First-principles data

## Co1 Fe2 Ni1 (P4/mmm), at the lattice parameters of CoPd2Ni
LDA (VWN) results
average DOS within approximately ±0.2 eV of the Fermi level: 1.233 states/eV per atom
spin polarisation of the electronic states near the Fermi level: -73.23 %
largest on-site spin moment: 2.792 Bohr magnetons

## W3MoSe8 (Imm2), +1% biaxial strain in the (001) plane, other dimensions held
GFN1-xTB (tight binding) results
reciprocal of the direction-averaged inverse hole effective mass: 0.855 m_e
strain energy: 1.534 meV/atom
mean in-plane stress σ∥ (positive = tensile): 1.237 GPa

## O6 Pb1 Ru2 Sr1 (P4/mmm), at p = 2 GPa
r2SCAN meta-GGA results
average DOS within approximately ±0.2 eV of the Fermi level: 0.980 states/eV per atom

## TaW2Co8Ni (Pmm2)
DFT (PBE) results
D_calc: 12.65 g/cm3
⟨dNN⟩: 2.527 Å
a-axis lattice constant: 3.585 Å
b lattice parameter: 3.627 Å
lattice parameter c: 10.89 Å
average W-site bond length (12 nearest neighbors): 2.543 Å

## rhombohedral BiAlO3, -2% equibiaxial strain in (0001)
DFT (PBEsol) results
calculated direct band gap: 2.874 eV

## Ag3 Cu3 Sb1 Sn1 (Pmm2), at p = 16 GPa
DFT (PBEsol) results
V/N: 14.7 Å³ per atom

## In2SbAs (Cm), R3m order
PBE+D4 results
V/N: 32.0 Å³ per atom

## Cr5 O18 Pt1 Sr6 (P3m1)
PBE+U results
a-axis lattice constant: 5.574 Å
lattice parameter c: 13.88 Å

## Ag1 Mo2 Pt1 (Pmm2)
DFT (PBE) results
longest Pt–neighbour distance in the first coordination sphere: 2.922 Å

## MoNbN (P3m1)
DFT (PBE) results
enthalpy of formation: -0.47 eV/atom

## As1 In2 P1 (R3m), -2.4% equibiaxial strain in (11-20)
DFT (PBE) results
a-axis lattice constant: 4.236 Å
lattice parameter c: 20.54 Å
D_calc: 5.130 g/cm3
⟨dNN⟩: 2.571 Å
minimum first-shell coordination distance d_min of In: 2.548 Å
longest In–neighbour distance in the first coordination sphere: 2.635 Å

## wurtzite InP, -1% equibiaxial strain in (11-20)
PBE+D3 results
me*: 0.06 m_e
experimental value: InP (P63mc): electron mass = 0.093 m_e (nanostructure, in the basal plane, magneto-photoluminescence up to 29 T)

## Ag1 Pd2 Ru1 (Fm-3m)
r2SCAN meta-GGA results
net magnetization: 0.79 Bohr magnetons per atom

## Hf3 Ni1 Si4 (Pm), +1.5% equibiaxial strain in (010)
DFT (PBEsol) results
V/N: 16.0 Å³ per atom

## As2 In7 P5 (R3m), uniaxial [0001] strain of -1.2%
DFT (PBEsol) results
strain energy: 1.212 meV/atom
uniaxial stress (tension positive): -1.216 GPa

## N1 Sc1 (P63mc), at the lattice parameters of InN
HSE03 results
calculated E_gap: 3.84 eV
experimental value: unstrained N1 Sc1 (Fm-3m): band gap = 0.9 eV

## Ba1 Nb1 O6 Pb1 Zr1 (Pmm2)
DFT (PBEsol) results
D_calc: 7.429 g/cm3
⟨dNN⟩: 2.169 Å
a-axis lattice constant: 5.781 Å
b lattice parameter: 5.873 Å
lattice parameter c: 4.112 Å
average Nb-site bond length (5 nearest neighbors): 2.018 Å

## bcc Sb
PET-OMat-S (machine-learned potential) results
V/N: 27.3 Å³ per atom
experimental value: Sb (R-3m): volume = 30.21 Å³/atom (299 K, diffraction)

## Eu4 O5 Sr1 (I4/m)
PBE+U results
net magnetization: 2.80 Bohr magnetons per atom

## Hf1 N3 Nb2 (P-3m1)
DFT (PBE) results
D_calc: 10.16 g/cm3
⟨dNN⟩: 2.224 Å
a-axis lattice constant: 3.152 Å
lattice parameter c: 7.716 Å
average Hf-site bond length (6 nearest neighbors): 2.238 Å

## BaAg2GeS4 (I-42m)
LAK results
V/N: 25.0 Å³ per atom
experimental value: volume = 23.36 Å³/atom (diffraction)

## Al3 As1 Bi2 (P3m1), at the lattice parameters of Al3AsSb2
DFT (PBEsol) results
lowest zone-centre optic mode frequency (negative when imaginary): 27.06 cm⁻¹

## 2H-ZnS
r2SCAN meta-GGA results
V/N: 19.5 Å³ per atom
experimental value: volume = 19.81 Å³/atom (diffraction)

## LaBa2Cu3O7 (Pmmm)
MACE-MPA-0 (machine-learned potential) results
V/N: 14.3 Å³ per atom

## Mo3 Se8 Ta1 (Imm2)
GFN1-xTB (tight binding) results
V/N: 19.5 Å³ per atom

## Ge7 Si5 Sn2 (Imm2), Imm2 chemical order, 29% hetero-pairs
PET-OMAD-S (machine-learned potential) results
V/N: 23.1 Å³ per atom

## N1 Nb1 Ta1 (P3m1)
DFT (PBE) results
bulk elastic modulus: 252 GPa

## SrCeO3 (P3m1), -3% biaxial strain in the (0001) plane
DFT (PBE) results
strain energy: 22.28 meV/atom
mean in-plane stress σ∥ (positive = tensile): -7.682 GPa

## Li1 Nb1 S4 Sc1 (P2/m)
SevenNet-l3i5 (machine-learned potential) results
lowest zone-centre optic mode frequency (negative when imaginary): 69.50 cm⁻¹

## fcc Pt
CHGNet 0.3.0 (machine-learned potential) results
longitudinal wave velocity of the polycrystalline aggregate: 3.640 km/s
transverse elastic wave velocity in the polycrystal: 1.153 km/s
Debye temperature derived from elastic moduli: 156.1 K
experimental value: longitudinal speed of sound = 3.96 km/s (298 K), transverse speed of sound = 1730 m/s, or 1.73 km/s (293 K), Debye temperature = 229 K

## In2Ga2N3As (Pm), -1.5% uniaxial strain along [100]
PET-OMAD-S (machine-learned potential) results
V/N: 15.8 Å³ per atom

## N12 Nb5 Ta5 (P321)
MACE-MPA-0 (machine-learned potential) results
lowest zone-centre optic mode frequency (negative when imaginary): 58.83 cm⁻¹